DFT results

1. NaAgNiO2 (Cmc21): r2SCAN largest local spin magnetic moment μ_spin 0.000 μ_B
2. Tl2InCl3 (Cmmm), on the lattice of Tl2InBr3: WC calculated lowest direct band-gap energy E_dir 1.688 eV
3. LiNO3 (lithium nitrate) (#167): PBEsol lowest optical-branch frequency at the BZ center (negative for an imaginary mode) 132.4 cm⁻¹, orientationally averaged electronic relative permittivity ε_r,∞ 2.714, orientationally averaged refractive index in the long-wavelength limit 1.647, linear birefringence (e-ray index minus o-ray index) -0.283 [experiment: refractive index 1.735 (at 589 nm, in the basal plane)]
4. MoWS4 (#51), at 1 GPa: HSE06 calculated lowest direct band-gap energy E_dir 2.006 eV [experiment: Mo0.5W0.5S2 (alloy, 2H, P63/mmc) at ambient pressure: smallest direct gap 1.94 eV (80 K, reflectance spectroscopy)]
5. MoWO6 (#4), +1.6% biaxial strain in the (001) plane: PBEsol volume 14 Å³/atom
6. AlB5N4P2 (#8): PBEsol volume 11 Å³/atom
7. Ti3SiSe8 (#12): LDA near-Fermi-level density of states (DOS, window half-width ≈ 0.4 eV) 0.371 states/eV per atom
8. marcasite-type osmium diphosphide (#58): PBEsol calculated density 9.591 g cm⁻³, ⟨d_NN⟩ 2.275 angstrom, lattice parameter along the a axis 5.095 angstrom, length of lattice vector b 5.889 angstrom, c 2.911 angstrom, ⟨d_NN⟩ (Os site, 6-fold coordination) 2.364 angstrom [experiment: density 9.47 g/cm³ (orthorhombic), a = 5.084, b = 5.874, c = 2.904 Å (120 K, diffraction, on the paper's own axes)]
9. PtTe (R-3m), +1% uniaxial strain along [1-100]: LDA volume 22 Å³/atom [experiment: unstrained PtTe (R-3m): volume 22.65 Å³/atom (diffraction)]
10. InAu3 (#221): PBEsol volume 18 Å³/atom [experiment: InAu3 (Pmmn): volume 17.98 Å³/atom (diffraction)]
11. Rh2P (dirhodium phosphide) (#225), on the lattice of Rh2As: MS2 near-Fermi-level density of states (DOS, window half-width ≈ 0.2 eV) 0.350 states/eV per atom, Fermi-surface average of v_F 8.051 10⁵ m/s
12. Zn2SSe (#160): WC (remark: doubtful: it includes the strain energy of another functional's geometry) energy per atom referenced to the P3m1 structure -1.73 meV/atom
13. lonsdaleite (carbon) (#194), +1% biaxial strain in the (0001) plane: PBEsol lowest optical-branch frequency at the BZ center (negative for an imaginary mode) 510.0 cm⁻¹
14. Ti2PbSrO6 (#123), +2.4% biaxial strain in the (001) plane: PBE strain energy per atom 13.37 meV/atom, mean biaxial stress (tension positive) 6.925 GPa
15. KGdPdO3 (C2/m): PBE+U volume 16 Å³/atom [experiment: volume 15.04 Å³/atom (294 K, diffraction)]
16. B6N5As (R32), at 3 GPa: LDA calculated lowest direct band-gap energy E_dir 1.639 eV
17. TaNb2P3 (P-3m1): PBEsol near-Fermi-level density of states (DOS, window half-width ≈ 0.2 eV) 0.725 states/eV per atom
18. WTiO5 (#31), +0.75% shear strain between [010] and [100]: PBEsol calculated E_gap 0.7 eV
19. L10 FeNi (#123): PBE magnetization M 1.6 Bohr magnetons per atom [experiment: Fe0.5Ni0.5 (alloy, Fm-3m): saturation moment per atom 1.65 μB (magnetisation)]
20. AlInO3 (#161), +1.5% uniaxial strain along [1-100], other dimensions held: PBEsol electron effective mass 0.28 mₑ
21. KTlSnF6 (P3m1): PBE (remark: doubtful) orientationally averaged effective hole mass (harmonic average) 1.882 mₑ
22. Hf2ZrS5Se (P3m1): PBE+D3(BJ) lattice parameter along the a axis 3.632 angstrom, c 17.39 angstrom, calculated density 5.746 g cm⁻³, ⟨d_NN⟩ 2.560 angstrom
23. zinc blende gallium arsenide (#216), +4.5% uniaxial strain along [110], other dimensions held: bond-order (force field) (remark: without LO-TO splitting) highest Γ-point phonon frequency 290 cm⁻¹ [experiment: unstrained GaAs (F-43m): highest zone-centre phonon 268.2 cm⁻¹ (far-infrared ellipsometry)]
24. CrW2Ta2Ti (#12), +3.6% uniaxial strain along [100]: r²SCAN+rVV10 near-Fermi-level density of states (DOS, window half-width ≈ 0.2 eV) 0.404 states/eV per atom
25. WPbO5 (#6): mBJ orientationally averaged effective hole mass (harmonic average) 2.381 mₑ
26. Ru2NbZrSi2 (#6), -2% uniaxial strain along [100]: PET-MAD-S 1.6 (machine-learned potential) strain energy per atom 4.711 meV/atom, uniaxial stress (+ tensile, − compressive) -4.904 GPa
27. delafossite CuAlO2 (R-3m): PBE (remark: doubtful: the cell is unstable against strain in DFT) elastic tensor component C11 325.0 GPa, elastic tensor component C12 99.89 GPa, elastic tensor component C13 75.43 GPa, elastic tensor component C33 251.4 GPa, elastic tensor component C44 -68.61 GPa
28. Ga3InP4 (#115): SCAN formation energy per atom -0.4 eV per atom
29. Ni5PtCoMn (#47): PBE d_max from Ni to its first coordination shell 2.590 angstrom
30. SnGe3Se4 (#12), +1% biaxial strain in the (001) plane: r2SCAN volume 24 Å³/atom
31. ZrTa2C3 (P-3m1): rev-vdW-DF2 near-Fermi-level density of states (DOS, window half-width ≈ 0.2 eV) 0.290 states/eV per atom
32. SnAg2Cd (#225): SevenNet-l3i5 (machine-learned potential) volume 21 Å³/atom